| formula | space group | system | functional | remark | result | expt. |
|---|---|---|---|---|---|---|
| (110) Ba₄MgIn surface | #123 | 9.0-Å-thick slab | PBEsol | - | surface formation energy 0.43 J/m^2 | - |
| CaLaAuZn | F-43m | - | PBEsol | - | formation energy -0.52 eV/atom | - |
| Mo₃VS₃Te₅ | #1 | neutral interstitial sulfur (Sᵢ), 24-site supercell | HSE06 | doubtful: the cells may differ in a second way, such as a distortion that only some of them made, so their differences needn't come from the stated change | average DOS within approximately ±0.4 eV of the Fermi level 0.208 states/eV per atom | - |
| (100) SrMg₂Rh₂ surface | #127 | 7.8-Å-thick slab | rMGGAC | - | calculated VBM–CBM gap 0.00 eV | - |
| (110) MgZrN₂ surface | #141 | 7.9-Å-thick slab | LDA | - | EA 3.38 eV | - |
| (101) TiPtAu surface | #129 | 9.3-Å-thick slab | r²SCAN | - | average nearest-neighbor distance 2.638 angstrom; distance between the top and bottom atomic planes of the slab 8.646 angstrom; closest atom–atom distance 2.551 angstrom | - |
| Hf₃GaN | #63 | - | r²SCAN | - | average DOS within approximately ±0.2 eV of the Fermi level 0.457 states/eV per atom | - |
| La5YAs6 | C2/m | neutral As vacancy (site 1 of 2), 36-atom cell, from the pure elements | r2SCAN+SOC | doubtful: it includes the strain energy of another functional's geometry | defect formation enthalpy ΔH_f 3.75 eV | - |
| (0001) Pt₇Pd₂ surface | #162 | 13.5-Å-thick slab | LDA | doubtful: it includes the strain energy of another functional's geometry | surface formation energy 1.98 J/m^2 | - |
| AuBi | #194 | - | PET-OMat-S (machine-learned potential) | - | V/N 26.3 Å^3/atom | - |
| Rb₂CdZn₂S₄ | #12 | - | PET-OMat-S+D3(BJ) (machine-learned potential) | - | VRH shear modulus G 16.93 GPa; Young's modulus E in the Hill approximation 43.77 GPa; Poisson's ratio (Voigt–Reuss–Hill average) 0.292; longitudinal sound speed in the polycrystalline material 3.711 km s⁻¹; polycrystalline transverse sound velocity 2.010 km s⁻¹; Debye characteristic temperature from elastic data 231.9 K | - |
| Ba₂YInSe₅ | #4 | arsenic-on-selenium substitution (As_Se) (next to 1 Y), 1/20 substitution | r²SCAN | - | unit-cell parameter a 4.268 angstrom; unit cell dimension b 13.58 angstrom; lattice constant c 9.652 angstrom; change in cell volume per atom -0.338 % | - |
| hexagonal WO₃ | #191 | manganese-on-tungsten substitution (Mn_W), 1/6 substitution | WC | doubtful: the moment doesn't fit the electron count, so bands are partly filled on this k-mesh | total magnetic moment per cell 1.444 μB; largest atomic spin magnetic moment 1.553 μB | - |
| Al2Si2O7 | P21/c | (010) surface, 9.3 Å film | r²SCAN | - | valence band maximum below the vacuum level 8.14 eV | - |
| LaY₅Sb₆ | #12 | - | HSE06 | - | average DOS within approximately ±0.4 eV of the Fermi level 0.101 states/eV per atom | - |
| (010) Hf₂ZrRhAu₂Al₃ surface | #38 | 17.4-Å-thick slab | vdW-DF3-opt1 | - | electron work function 3.94 eV | - |
| Heusler MnCo₂Ge | - | aluminum-on-manganese substitution (Al_Mn), 1/8 substitution | PBEsol | - | ΔE_sub -0.54 eV | - |
| Fe₅Pt₄ | #139 | - | MS-B86bl | - | average DOS within approximately ±0.4 eV of the Fermi level 0.812 states/eV per atom; spin polarisation near the Fermi level -47.61 %; largest atomic spin magnetic moment 2.982 μB | - |
| Sr2CuO2ClI | I4mm | neutral I vacancy, 35-atom cell, from the pure elements | PBEsol | - | defect formation enthalpy ΔH_f 1.43 eV | - |
| PbCdSnS₃ | #156 | - | HSE06 | - | unit-cell parameter a 4.072 angstrom; lattice constant c 9.928 angstrom | - |
| Pt3TeS2Se3 | Cm | sheet, 1 layer | LDA | doubtful | valence band maximum below the vacuum level 5.54 eV | - |
| (110) NbPdSi surface | #62 | 4.9-Å-thick slab | HISS | - | average DOS within approximately ±0.2 eV of the Fermi level 0.371 states/eV per atom | - |
| Ba2BiTaO6 | C2/m | - | HSE06 | - | calculated max. energy gap near E_F 3.547 eV; calculated energy gap between occupied and unoccupied states 3.547 eV | Ba2BiTaO6 (R-3): band gap 3.2 eV (film, 40 nm, optical absorption) |
| CoCuF₆ | #12 | - | BEEF-vdW | doubtful | largest atomic spin magnetic moment 2.847 μB | - |
| K2HfTaO6 | Fm-3m | neutral K vacancy, 40-atom cell, from the pure elements | OFR2 | doubtful: it includes the strain energy of another functional's geometry | defect formation enthalpy ΔH_f 4.84 eV | - |
| ordered BaMg₀.₇₅Zn₀.₂₅ | #123 | neutral vacancy on the zinc sublattice (V_Zn), 32-site supercell | r²SCAN | - | average DOS within approximately ±0.4 eV of the Fermi level 0.941 states/eV per atom | - |
| (100) Sc₂S₂Se surface | #71 | 7.4-Å-thick slab | HSE06 | - | average nearest-neighbor distance 2.453 angstrom; distance between the top and bottom atomic planes of the slab 5.907 angstrom; closest atom–atom distance 2.349 angstrom | - |
| Cd₃Zn₂SSe₄ | #8 | - | PBEsol | - | calculated max. energy gap near E_F 0.601 eV; calculated energy gap between occupied and unoccupied states 0.601 eV | - |
| MnFe₃ | #139 | - | PBEsol | doubtful | longitudinal sound speed in the polycrystalline material 7.075 km s⁻¹; polycrystalline transverse sound velocity 4.268 km s⁻¹; Debye characteristic temperature from elastic data 646.0 K | - |
| Ti₂NbAl₃ | #65 | - | r²SCAN | - | average DOS within approximately ±0.4 eV of the Fermi level 0.631 states/eV per atom | - |
| Zr2InAl | Pmmm | - | PET-OMat-S (machine-learned potential) | - | VRH shear modulus G 43.15 GPa; Young's modulus E in the Hill approximation 112.4 GPa; Poisson's ratio (Voigt–Reuss–Hill average) 0.303; longitudinal sound speed in the polycrystalline material 4.853 km s⁻¹; polycrystalline transverse sound velocity 2.581 km s⁻¹; Debye characteristic temperature from elastic data 312.3 K | - |
| (100) TaIr surface | #51 | 6.9-Å-thick slab | HSE06 | - | electron work function 4.66 eV | - |